First-principles data

* ScAlN2 in I41/amd, No. 141, (110) biaxial strain, ε = -1.5%: r2SCAN+rVV10 elastic strain energy 8.590 meV atom⁻¹, ⟨σ∥⟩ (tension positive) -9.099 GPa
* LiAgIn2SeS3 in P1, No. 1: DFT (PBEsol) polycrystalline P-wave velocity 3.859 km/s, transverse wave speed cT in a polycrystalline solid 1.854 km/s, Debye temperature derived from elastic moduli 215.4 K
* HfAuIn in F-43m, No. 216: SCAN average volume per atom 21.6 Å^3/atom
* Al3B2As5 in I-4m2, No. 119: DFT (PBEsol) (remark: without LO-TO splitting) highest phonon wavenumber at q = 0 (without LO–TO splitting) 604 cm-1
* CuAl3 in Pmmn, No. 59: DFT (PBEsol) average volume per atom 14.7 Å^3/atom
* SrHfP2O8 in P-3: DFT (PBEsol) harmonic average of the effective mass of holes over crystal directions 2.083 m₀, GH 40.36 GPa, E_Hill 98.06 GPa, elastic stiffness constant C11 117.6 GPa, elastic stiffness constant C12 23.59 GPa
* BaSrCa2As2O in I4mm, No. 107, lattice parameters set to BaSrCa2Sb2O values: DFT (r2SCAN) lowest zone-center optical phonon frequency (negative if imaginary) 67.55 cm-1
* PtAl5 in P-3m1, No. 164, lattice parameters set to NiAl5 values: DFT (r2SCAN) theoretical band-gap energy 0.00 eV
* Hf2SnSe4Te2 in P3m1, No. 156: hybrid DFT (HSE06) theoretical band-gap energy 0.00 eV
* pyrite-type silicon(IV) oxide, pressure: 1.5 GPa: non-SCC DFTB (tight binding) (remark: without LO-TO splitting) highest phonon wavenumber at q = 0 (without LO–TO splitting) 898 cm-1 [measured: SiO2 (P42/mnm) at ambient pressure: highest zone-centre phonon 966.2 cm⁻¹ (Raman)]
* Cs2LiAlCl6 in Fm-3m, No. 225: r2SCAN+D4 average volume per atom 25.3 Å^3/atom
* CsRbHgGeSe4 in I-4, No. 82: DFT (LDA) formation energy -0.69 eV per atom